Simulation summary

compound	symmetry	method	remark	result	lab value
ZnRu2O5	Imm2	r²SCAN	-	maximum local magnetic moment 0.93 μB; saturation magnetization 0.00 T; Fermi-level spin polarization magnitude 0.00 %; lowest energy among non-FM spin configurations, referenced to FM -64 meV per magnetic atom	-
ZrWSe4	P3	r2SCAN+rVV10	the magnetic order is undecided	maximum local magnetic moment 0.07 μB; saturation magnetization 0.01 T; Fermi-level spin polarization magnitude 27 %; lowest energy among non-FM spin configurations, referenced to FM 0.0 meV per magnetic atom	-
MnSnVO6	P2/c	r2SCAN+U+rVV10	the magnetic order is undecided	maximum local magnetic moment 3.98 μB; saturation magnetization 0.50 T; lowest energy among non-FM spin configurations, referenced to FM 1 meV per magnetic atom	-
Mo2Fe3Si	P4332	r²SCAN	-	maximum local magnetic moment 2.56 μB; saturation magnetization 1.16 T; Fermi-level spin polarization magnitude 4 %; lowest energy among non-FM spin configurations, referenced to FM 64 meV per magnetic atom	-
Fe3Cu5	P4/mmm	r²SCAN	the magnetic order is undecided	maximum local magnetic moment 2.93 μB; saturation magnetization 1.06 T; Fermi-level spin polarization magnitude 50 %; lowest energy among non-FM spin configurations, referenced to FM 1 meV per magnetic atom	-
PdRu2O4	Pm	r²SCAN	-	maximum local magnetic moment 0.78 μB; saturation magnetization 0.02 T; Fermi-level spin polarization magnitude 11 %	-
V3Tc3MnRu	R-3m	r²SCAN	-	maximum local magnetic moment 3.23 μB; saturation magnetization 0.34 T; Fermi-level spin polarization magnitude 44 %; lowest energy among non-FM spin configurations, referenced to FM 149 meV per magnetic atom	-
LiFe2Al	I4/mmm	r²SCAN	the magnetic order is undecided	maximum local magnetic moment 2.67 μB; saturation magnetization 0.00 T; Fermi-level spin polarization magnitude 0.00 %; lowest energy among non-FM spin configurations, referenced to FM -4 meV per magnetic atom	-
orthorhombic PrFeO3	-	r2SCAN+U	4f moments left out	maximum local magnetic moment 3.93 μB; saturation magnetization 0.00 T; lowest energy among non-FM spin configurations, referenced to FM -234 meV per magnetic atom	saturation magnetisation = 0.0071 T (weak ferromagnetism of canted antiferromagnet)
YCo4Al	Cmmm	r²SCAN	-	maximum local magnetic moment 1.85 μB; saturation magnetization 0.00 T; Fermi-level spin polarization magnitude 0.00 %; lowest energy among non-FM spin configurations, referenced to FM -26 meV per magnetic atom	YCo4Al (alloy, P6/mmm): ordered moment = 1 μB (for Co, 2 K, powder neutron diffraction); YCo4Al (alloy, P6/mmm): saturation moment per atom = 0.7 μB (4 K, magnetisation to 9 T)
Cu2SeO6	C2/m	r2SCAN+rVV10	-	maximum local magnetic moment 0.67 μB; saturation magnetization 0.11 T; lowest energy among non-FM spin configurations, referenced to FM 7 meV per magnetic atom	-
Co2Ni4B	Pbcm	r²SCAN	-	maximum local magnetic moment 2.06 μB; saturation magnetization 0.00 T; Fermi-level spin polarization magnitude 0.00 %; lowest energy among non-FM spin configurations, referenced to FM -10 meV per magnetic atom	-
Mg3VO4	P2/c	HSE	-	maximum local magnetic moment 2.19 μB; saturation magnetization 0.00 T; lowest energy among non-FM spin configurations, referenced to FM -151 meV per magnetic atom	-
MnGa3O6	P-1	r2SCAN+U	-	maximum local magnetic moment 3.27 μB; saturation magnetization 0.00 T; lowest energy among non-FM spin configurations, referenced to FM -17 meV per magnetic atom	-
VO2	I41/amd	r2SCAN+U	-	maximum local magnetic moment 0.88 μB; saturation magnetization 0.35 T; lowest energy among non-FM spin configurations, referenced to FM 14 meV per magnetic atom	-
SrIn2RuO6	P2_1	r²SCAN	the magnetic order is undecided	maximum local magnetic moment 1.09 μB; saturation magnetization 0.19 T; lowest energy among non-FM spin configurations, referenced to FM 0.0 meV per magnetic atom	-
FeCuGe	Pbcm	r²SCAN	-	maximum local magnetic moment 2.75 μB; saturation magnetization 0.00 T; Fermi-level spin polarization magnitude 0.00 %; lowest energy among non-FM spin configurations, referenced to FM -67 meV per magnetic atom	-
tetragonal MnCuAs	P4/nmm	r²SCAN	-	maximum local magnetic moment 3.97 μB; saturation magnetization 0.00 T; Fermi-level spin polarization magnitude 0.00 %; lowest energy among non-FM spin configurations, referenced to FM -155 meV per magnetic atom	MnCuAs (tetragonal Cu2Sb type, P4/nmm): ordered moment = 3.6 μB (film, for Mn, 300 K, neutron diffraction)
Cd3IrO6	R-3	r²SCAN	the magnetic order is undecided	maximum local magnetic moment 1.04 μB; saturation magnetization 0.00 T	-
TiIr2O6	Cmmm	r²SCAN	the magnetic order is undecided	maximum local magnetic moment 0.14 μB; saturation magnetization 0.06 T; Fermi-level spin polarization magnitude 6 %; lowest energy among non-FM spin configurations, referenced to FM 1 meV per magnetic atom	-
Fe2GaIrO6	R3	r2SCAN+U	-	maximum local magnetic moment 3.92 μB; saturation magnetization 0.00 T; lowest energy among non-FM spin configurations, referenced to FM -113.1 meV per magnetic atom	-
Ni4Pd13Sn3	P4mm	r²SCAN	the magnetic order is undecided	maximum local magnetic moment 0.90 μB; saturation magnetization 0.15 T; Fermi-level spin polarization magnitude 41 %; lowest energy among non-FM spin configurations, referenced to FM 0.0 meV per magnetic atom	-
CoMn2S3	I-42d	r2SCAN+rVV10	-	maximum local magnetic moment 4.05 μB; saturation magnetization 0.20 T; lowest energy among non-FM spin configurations, referenced to FM -246 meV per magnetic atom	-
Sc12Ti3Fe5Ni3Be	R3m	r²SCAN	-	maximum local magnetic moment 2.68 μB; saturation magnetization 0.00 T; Fermi-level spin polarization magnitude 0.00 %; lowest energy among non-FM spin configurations, referenced to FM -5.2 meV per magnetic atom	-